NaVSi2O6 in C2/c by MS2 → isotropic shear modulus 70.9 GPa, isotropic Young's modulus 179 GPa, isotropic Poisson's ratio 0.263, elastic constant C11 217 GPa, elastic constant C12 91.9 GPa, elastic constant C13 59.0 GPa
L12 Cu3Au in Pm-3m by revTPSS → isotropic shear modulus 61.0 GPa, isotropic Young's modulus 164 GPa, isotropic Poisson's ratio 0.344, elastic constant C11 221 GPa, elastic constant C12 153 GPa, elastic constant C13 153 GPa; vs experimental value: C11 = 190.7 GPa (single crystal), C12 = 135 GPa (L1_2, single crystal, 298 K); Cu3Au (fcc, Fm-3m): Young's modulus = 114.74 GPa (polycrystal)
chalcopyrite zinc germanium phosphide by HSEsol → isotropic shear modulus 55.7 GPa, isotropic Young's modulus 138 GPa, isotropic Poisson's ratio 0.242, elastic constant C11 141 GPa, elastic constant C12 62.0 GPa, elastic constant C13 64.6 GPa
eitelite Na2MgC2O6 by PBE+D3 → isotropic shear modulus 38.2 GPa, isotropic Young's modulus 97.2 GPa, isotropic Poisson's ratio 0.272, elastic constant C11 176 GPa, elastic constant C12 46.8 GPa, elastic constant C13 30.9 GPa
ZB gallium arsenide by DFT (PBEsol) → isotropic shear modulus 43.2 GPa, isotropic Young's modulus 107 GPa, isotropic Poisson's ratio 0.242, elastic constant C11 109 GPa, elastic constant C12 49.3 GPa, elastic constant C13 49.3 GPa; vs experimental value: shear modulus = 46.6 GPa, Young's modulus = 120.4 GPa (zincblende, isotropic polycrystal average), Poisson's ratio = 0.29 (sphalerite), C11 = 118 GPa (zincblende), C12 = 53.2 GPa (zincblende, single crystal, pure)
InLi in Fd-3m, no. 227 by optB86b-vdW → isotropic shear modulus 10.6 GPa, isotropic Young's modulus 29.0 GPa, isotropic Poisson's ratio 0.364, elastic constant C11 37.7 GPa, elastic constant C12 34.3 GPa, elastic constant C13 34.3 GPa; vs experimental value: C11 = 55.89 GPa (single crystal, 293 K, ultrasonic), C12 = 41.69 GPa (single crystal, 293 K, ultrasonic)
hcp dysprosium in P63/mmc, no. 194 by rVV10 → isotropic shear modulus 25.2 GPa, isotropic Young's modulus 63.1 GPa, isotropic Poisson's ratio 0.254, elastic constant C11 72.5 GPa, elastic constant C12 22.4 GPa, elastic constant C13 27.4 GPa; vs experimental value: shear modulus = 25.5 GPa (polycrystal, 298 K), Young's modulus = 61.4 GPa (hcp, 298 K), Poisson's ratio = 0.247 (α, 298 K), C11 = 74.66 GPa (hexagonal, single crystal, 298 K), C12 = 25.5 GPa (hexagonal, single crystal, 298 K), C13 = 22.33 GPa (α, hcp, single crystal, 298 K, adiabatic)
wolframite indium niobate by hybrid DFT (HSE06) → isotropic shear modulus 69.7 GPa, isotropic Young's modulus 186 GPa, isotropic Poisson's ratio 0.334, elastic constant C11 276 GPa, elastic constant C12 151 GPa, elastic constant C13 157 GPa
lead germanate in P3, no. 143 by DFT (PBEsol) → isotropic shear modulus 21.1 GPa, isotropic Young's modulus 53.2 GPa, isotropic Poisson's ratio 0.260, elastic constant C11 65.4 GPa, elastic constant C12 26.3 GPa, elastic constant C13 16.8 GPa; vs experimental value: shear modulus = 23.91 GPa (trigonal, single crystal, 298 K, Hill average of single-crystal constants, adiabatic, resonance), Poisson's ratio = 0.248 (trigonal, single crystal, 298 K, Hill average of single-crystal constants, adiabatic, resonance), C11 = 68 GPa (298 K, ultrasonic), C12 = 25.2 GPa (298 K, ultrasonic pulse superposition), C13 = 17.9 GPa (298 K, ultrasonic pulse superposition)
monoclinic gallium oxide by revPBE → isotropic shear modulus 65.8 GPa, isotropic Young's modulus 172 GPa, isotropic Poisson's ratio 0.306, elastic constant C11 198 GPa, elastic constant C12 106 GPa, elastic constant C13 107 GPa; vs experimental value: shear modulus = 88 GPa (β, 298 K, Voigt average of measured single-crystal stiffnesses), Young's modulus = 228 GPa (β, single crystal), Poisson's ratio = 0.295 (β, single crystal)
epsilon-FeSi in P213 by DFT (PBEsol) → isotropic shear modulus 153 GPa, isotropic Young's modulus 379 GPa, isotropic Poisson's ratio 0.236, elastic constant C11 422 GPa, elastic constant C12 148 GPa, elastic constant C13 148 GPa; vs experimental value: shear modulus = 116.5 GPa (ultrasonic interferometry with synchrotron X-rays), Young's modulus = 312 GPa (polycrystal, 273 K, flexural resonance), C11 = 316.7 GPa (single crystal, 300 K), C12 = 112.9 GPa (single crystal, 292.8 K, ultrasonic pulse-echo)
filled skutterudite Fe4PrP12 by r2SCANh → isotropic shear modulus 135 GPa, isotropic Young's modulus 319 GPa, isotropic Poisson's ratio 0.184, elastic constant C11 357 GPa, elastic constant C12 74.2 GPa, elastic constant C13 74.2 GPa